Calculated properties

Crystal & Symmetry & Method & Remark & Result & expt. \\
\hline
orthorhombic La$_{2}$CoO$_{4}$ & - & r²SCAN & - & computed direct band gap 1.33 eV & - \\
K2TiO3 & Cmcm & HSE & - & computed direct band gap 5.19 eV & - \\
Bi$_{6}$O$_{8}$S & C2/m, no. 12 & HSE & - & computed direct band gap 2.24 eV; computed electronic band gap E$_{g}$ with SOC included 1.64 eV; density ρ 7.87 g/cm^3; energy relative to the most stable decomposition products 92 meV per atom & - \\
YWN$_{2}$ & P$\bar{1}$, no. 2 & HSE & - & computed direct band gap 0.76 eV & - \\
ordered PbHf$_{0.5}$Zr$_{0.5}$O$_{3}$ & R3, no. 146 & HSE & - & computed direct band gap 4.10 eV; computed electronic band gap E$_{g}$ with SOC included 3.81 eV & - \\
KAuO & I4/mmm & HSE & - & computed direct band gap 3.04 eV & - \\
Ba$_{2}$Cd$_{2}$(PO$_{4}$)$_{2}$(TeO$_{3}$) & P2$_{1}$/c, no. 14 & HSE & - & computed direct band gap 5.31 eV & - \\
BaBi$_{2}$O$_{4}$ & C2/m, no. 12 & HSEsol & - & computed direct band gap 3.94 eV; density ρ 7.00 g/cm^3; energy relative to the most stable decomposition products -30 meV per atom & - \\
thortveitite-type Sc$_{2}$Ge$_{2}$O$_{7}$ & C2/m, no. 12 & HSE & - & computed direct band gap 6.37 eV; computed electronic band gap E$_{g}$ with SOC included 6.34 eV & - \\
P4N3Cl11 & R3 & HSE & - & computed direct band gap 4.30 eV & - \\
Na2CdSiO4 & I-42m & HSE & - & computed direct band gap 4.50 eV & - \\
MgMo2O7 & P21/c & HSE & - & computed direct band gap 5.31 eV; density ρ 3.35 g/cm^3; energy relative to the most stable decomposition products 8 meV per atom & - \\
ZrP$_{2}$O$_{7}$ & Pnnm, no. 58 & HSE & - & computed direct band gap 6.11 eV; computed electronic band gap E$_{g}$ with SOC included 6.11 eV; density ρ 2.82 g/cm^3; energy relative to the most stable decomposition products 14 meV per atom & ZrP2O7 (Pa-3): density 3.195 g/cm³ (X-ray) \\
Mg2TeSe & R3m & HSE & - & computed direct band gap 2.63 eV; computed electronic band gap E$_{g}$ with SOC included 2.34 eV & - \\
Cd2GeSe4 & I-4 & HSE & - & computed direct band gap 1.93 eV; computed electronic band gap E$_{g}$ with SOC included 1.79 eV; density ρ 5.31 g/cm^3; energy relative to the most stable decomposition products 17 meV per atom & - \\
Tl$_{2}$Cu$_{2}$SnTe$_{4}$ & Fmm2, no. 42 & HSE & - & computed direct band gap 0.93 eV; computed electronic band gap E$_{g}$ with SOC included 0.61 eV & - \\
Ga2Si2O7 & C2/c & HSE & - & computed direct band gap 5.98 eV; computed electronic band gap E$_{g}$ with SOC included 5.98 eV & - \\
Ba2V2O7 & P-1 & HSE & - & computed direct band gap 5.17 eV & band gap 3.09 eV (powder, UV-visible absorption edge) \\
K$_{2}$MgSnTe$_{4}$ & I$\bar{4}$2m, no. 121 & HSE & - & computed direct band gap 1.78 eV & - \\
ZrF$_{4}$ & P2$_{1}$/c, no. 14 & HSE & - & computed direct band gap 7.88 eV; computed electronic band gap E$_{g}$ with SOC included 7.83 eV & - \\
Dy3Au3P4 & I-43d & HSE & 4f levels left out & computed direct band gap 1.62 eV & - \\
Al$_{3}$BC & P6$_{3}$/mmc, no. 194 & HSE & - & computed direct band gap 2.34 eV & - \\
SrP$_{3}$ & C2/m, no. 12 & HSE & - & computed direct band gap 0.96 eV; computed electronic band gap E$_{g}$ with SOC included 0.96 eV & - \\
Nd$_{3}$FeO$_{6}$ & Cmc2$_{1}$, no. 36 & r2SCAN+U & 4f levels left out & computed direct band gap 3.56 eV & - \\
NaBiS2 & R-3m & HSE & - & computed direct band gap 2.25 eV; computed electronic band gap E$_{g}$ with SOC included 1.49 eV & NaBiS2 (alloy, Fm-3m): band gap 1.4 eV (nanostructure, optical absorption) \\
hexagonal La2O3 & P-3m1 & r2SCANh & - & computed direct band gap 5.16 eV; computed electronic band gap E$_{g}$ with SOC included 5.03 eV; density ρ 6.61 g/cm^3; energy relative to the most stable decomposition products -471 meV per atom & band gap 5.4 eV, density 6.51 g/cm³ (theoretical full density); La2O3 (C-form, Ia-3): optical gap 5.6 eV (film, onset of strong absorption, UV absorption edge) \\
CsLiUF$_{8}$ & I$\bar{4}$, no. 82 & HSE & - & computed direct band gap 4.56 eV & - \\
zabuyelite (Li$_{2}$CO$_{3}$) & C2/c, no. 15 & HSE & - & computed direct band gap 7.29 eV & optical gap 7.5 eV (roughly, between 7.1 and 7.6 eV by the onset's assumed shape, at 295 K, by reflection electron energy loss spectroscopy) \\
stannite Cu2HgGeTe4 & I-42m & HSE & - & computed direct band gap 0.40 eV; computed electronic band gap E$_{g}$ with SOC included 0.12 eV & - \\
ordered CuGaTe$_{1.5}$S$_{0.5}$ & C2, no. 5 & HSE & - & computed direct band gap 1.42 eV; computed electronic band gap E$_{g}$ with SOC included 1.27 eV & - \\
pyrochlore In$_{2}$Ru$_{2}$O$_{7}$ & - & r²SCAN & - & computed direct band gap 0.44 eV & - \\
In$_{7}$GeIrO$_{8}$ & F$\bar{4}$3m, no. 216 & HSE & - & computed direct band gap 1.44 eV & - \\